How well do first-principles methods describe RbAuF6 (R-3)?

Lattice constant a: calculated: DFT-r2SCAN 7.623 Å; DFT-HSE06 7.799 Å | experiment: 7.638 Å (powder X-ray diffraction)
Lattice constant c: calculated: DFT-r2SCAN 7.559 Å; DFT-HSE06 7.743 Å | experiment: 7.608 Å (powder X-ray diffraction)